DFT results

With r2SCAN, we obtain for CsHNb2O5 (Pna21) a net magnetic moment μ of 0.0 μB/atom. Calculations on AgCrLiO4 (R3) with HSE06 yield a calculated Eg^dir of 3.02 eV. Calculations on CGeMn3 (Pm-3m) with r2SCAN yield an E_f of -0.1 eV atom⁻¹. Calculations on Li5Sn (P6/mmm) with r²SCAN, from the optical spectrum yield a plasma frequency of the Drude term of 4.51 eV. With an independent-particle absorption spectrum (r²SCAN+rVV10, shifted to HSE06's gap), we obtain for FS2SbSr (P21/m) a double refraction for 589 nm light of 1.275, a refractive index at a wavelength of 589 nm of 3.19 and a calculated absorption onset relative to the band gap of 0.00 eV. With r²SCAN+rVV10, we obtain for F3NaRa (Pm-3m) a minimum optical phonon frequency at q = 0 of 69 cm⁻¹, a max. Gamma-point phonon frequency (incl. LO/TO splitting) of 494 cm⁻¹ and an average polar-mode frequency ⟨ω⟩ of 71 cm⁻¹. Calculations on BiF3 (Cmcm) with rev-vdW-DF2 yield a V/N of 14 Å^3/atom. In experiments on BiF3 (Fm-3m), the volume is 12.10 Å³/atom (295 K, diffraction). With r²SCAN+rVV10 with independent particles and HSE06's gap, we obtain for K3Cu3As2 (R-3m) an independent-particle electronic dielectric constant of 7.05, a polarization anisotropy of the absorption onset of 0.76 eV, a photovoltaic efficiency limit for an absorber thickness of 500 nm of 21.0 % and an absorption coefficient at 589 nm of 2.20 per μm. Calculations on Rb6Te4Zn (P63mc) with an optimally tuned hybrid (PBE-based, with a spin-orbit correction) yield a calculated direct–fundamental bandgap difference (optimally tuned hybrid functional) of 0.00 eV. Calculations on NbW2Al (P42/mmc) with the learned potential PET-MAD, at its own relaxed structure and not DFT's yield an average atomic volume at the MLIP-relaxed geometry of 16.02 Å^3/atom, an E_form (relaxed and evaluated with an ML potential) of -0.122 eV atom⁻¹ and an energy above hull (E_hull) from relaxation with only a machine learning interatomic potential of 75 meV/atom. Calculations on ordered Mg0.5Hg0.5In (I4/mmm) with r2SCAN yield an E_f of -0.1 eV atom⁻¹. Calculations on Ag2BeGeTe4 (I-4) with HSE06 yield a calculated Eg^dir of 1.20 eV. With r2SCAN, we obtain for CaMgTl (P-62m) a width of the photon-energy interval showing hyperbolic behaviour of 0.11 eV, a C* (CIE L*C*h) of 5, a L* value of 82, an a* of 5, a b* (yellowness/blueness) of -1 and a minimum principal-axis plasma energy ħω_p,min of 3.19 eV. With the Bethe-Salpeter equation (on r²SCAN's bands), we obtain for LuO3Sb (R3m) (gap: G0W0) a lowest singlet exciton binding energy from the Bethe–Salpeter equation of 0.615 eV, an energy separation from S1 to the first bright excitonic state of 0.000 meV, a first bright exciton's total oscillator strength of 3.73 per nm³, an oscillator strength of the first bright exciton along its strongest polarization direction of 5.6 per nm³ and a singlet–triplet exchange splitting of the lowest exciton of 548.0 meV. With r2SCAN, we obtain for BrClNbO (C2/c) (gap: HSE06, wavelength: 496, thickness: 500) a calculated Kane energy EP of the lowest direct interband transition of 0.03 eV. Calculations on NbPb2S2 (R3m) with r²SCAN+rVV10 yield a V/N of 23 Å^3/atom.